tetragonal lead(II) oxide [P4₂/mnm]; WC; mean atomic volume: 17.9 Å³/atom; vs lab value: PbO (P4/nmm): volume = 19.64 Å³/atom (2 K, diffraction)
trigonal Mg₂LaAs₂ [P3̄m1]; AM05 (remark: without LO-TO splitting); top zone-centre optical mode: 274 cm⁻¹
trigonal GaBP₂ [P3m1], +2% uniaxial deformation along [11̄00]; DFT-HSE06; theoretical smallest direct gap: 1.603 eV
orthorhombic CaAuZn₂Sn [Fmm2]; DFT-PBEsol; lattice parameter a: 5.887 Å; unit cell dimension b: 5.891 Å; c: 12.02 Å; mass density: 7.750 g/cm3; mean nearest-neighbour distance: 2.738 Å; average distance from Au to its 5 nearest neighbors: 2.629 Å
cubic cobalt mononitride [F4̄3m], uniaxial strain ∥ [110]: -4.5%, transverse dimensions constant; DFT-PBEsol; density of states N(E) averaged over approximately EF ± 0.2 eV: 0.668 states/eV per atom; Fermi-surface average of vF: 5.153 10⁵ m/s; energy relative to the unstrained structure: 22.23 meV/atom; uniaxial normal stress (compression negative): -17.71 GPa
tetragonal Cs₂RhClBr₅ [I4mm]; OFR2; formation enthalpy: -1.31 eV atom⁻¹
tetragonal Ir₄CuAl₃ [P4/mmm]; TM (remark: doubtful: it includes the strain energy of another functional's geometry); formation enthalpy: -0.67 eV atom⁻¹
monoclinic Ta₄Te₅Se₃ [Cm]; DFT-r2SCAN; density of states N(E) averaged over approximately EF ± 0.4 eV: 0.510 states/eV per atom
rhombohedral SrCdNBr [R3̄m]; DFT-PBEsol (remark: without LO-TO splitting); top zone-centre optical mode: 418 cm⁻¹
Ti3CuN [P63/mmc], on the lattice of Ti3AuN; AM05; density of states N(E) averaged over approximately EF ± 0.2 eV: 0.865 states/eV per atom
trigonal MgCd₂S₃ [P3̄m1], +4.5% (0001) biaxial strain, out-of-plane dimension fixed; DFT (LDA); energy relative to the unstrained structure: 43.47 meV/atom; average in-plane stress (σxx + σyy)/2 (tensile > 0): 7.649 GPa
TeSe3 [R-3c]; r2SCAN+D4 (remark: doubtful); density of states N(E) averaged over approximately EF ± 0.2 eV: 0.465 states/eV per atom
rhombohedral BaSrBiBr [R3̄m]; DFT-PBEsol (remark: without LO-TO splitting); top zone-centre optical mode: 124 cm⁻¹
orthorhombic MgGeZn₂O₄ [Pmm2]; rVV10+SOC; theoretical VBM–CBM gap: 1.57 eV
tetragonal ZnAlBO₄ [I4̄]; LDA+U; hole effective mass (harmonic mean over directions): 2.676 m_0
monoclinic Be₂HgZnSe₄ [Cm]; SevenNet-l3i5 (machine-learned potential) (remark: without LO-TO splitting); top zone-centre optical mode: 471 cm⁻¹
HfZrVN3 [P-6m2]; PET-MAD-S 1.6 (machine-learned potential); formation enthalpy: -1.62 eV atom⁻¹
Ag3BiSe4 [I-42m]; DFT-PBEsol; bulk elastic modulus: 55 GPa
RhNiSi4 [R-3m]; DFT-HSE06; density of states N(E) averaged over approximately EF ± 0.2 eV: 0.151 states/eV per atom; Hill-averaged shear modulus GH: 49.65 GPa; Young's modulus (Voigt–Reuss–Hill average): 136.1 GPa; stiffness matrix element C11: 245.0 GPa; stiffness matrix element C12: 138.0 GPa; stiffness matrix element C13: 131.9 GPa
RuPt7 [Fm-3m]; DFT-HSE06; formation enthalpy: 0.05 eV atom⁻¹
MgCuZnCdSe4 [I-4]; DFT-HSE06; mean atomic volume: 24.7 Å³/atom
Ru3AuAl4 [Pmmm]; DFT-PBEsol; θD from the mean sound velocity: 488.0 K
orthorhombic beryllium silicon nitride, +1.6% (001) biaxial strain, out-of-plane dimension fixed; GW (G₀W₀@r2SCAN); theoretical smallest direct gap: 7.215 eV
tetragonal Mg₂YAu₂ [I4/mmm]; DFT (LDA); formation enthalpy: -0.62 eV atom⁻¹
Cs2Na2OIBr [I4mm]; DFT (LDA); ε∞ (isotropic average): 3.384; zero-frequency electronic refractive index (directional average): 1.839; birefringence n∥ − n⊥ relative to the optic axis: 0.129
hexagonal YMoC₂ [P6₃/mmc]; DFT-PBEsol (remark: without LO-TO splitting); top zone-centre optical mode: 620 cm⁻¹
tetragonal LaScAg₂F₈ [I4/mmm]; r2SCAN+D3(BJ)-ATM; largest normal-mode wavenumber at the simulation cell's Brillouin-zone center: 460.4 cm⁻¹
rhombohedral LiGeP [R3m]; DFT-r2SCAN; lattice parameter a: 3.579 Å; c: 15.33 Å; mass density: 3.238 g/cm3; mean nearest-neighbour distance: 2.501 Å; average distance from P to its 6 nearest neighbors: 2.555 Å
BaAl3 [Pmmm]; DFT-HSE06; theoretical VBM–CBM gap: 0.00 eV
monoclinic Mg₅AsP₇ [Cm]; r2SCAN+D4 (remark: doubtful); ε∞ (isotropic average): 10.75; zero-frequency electronic refractive index (directional average): 3.278
TaNb3As4P4 [P1]; optB88-vdW (remark: doubtful: it includes the strain energy of another functional's geometry); formation enthalpy: -0.58 eV atom⁻¹
tetragonal Sc₃Ni₂Hg [P4/mmm]; DFT-PBEsol; mean atomic volume: 17.0 Å³/atom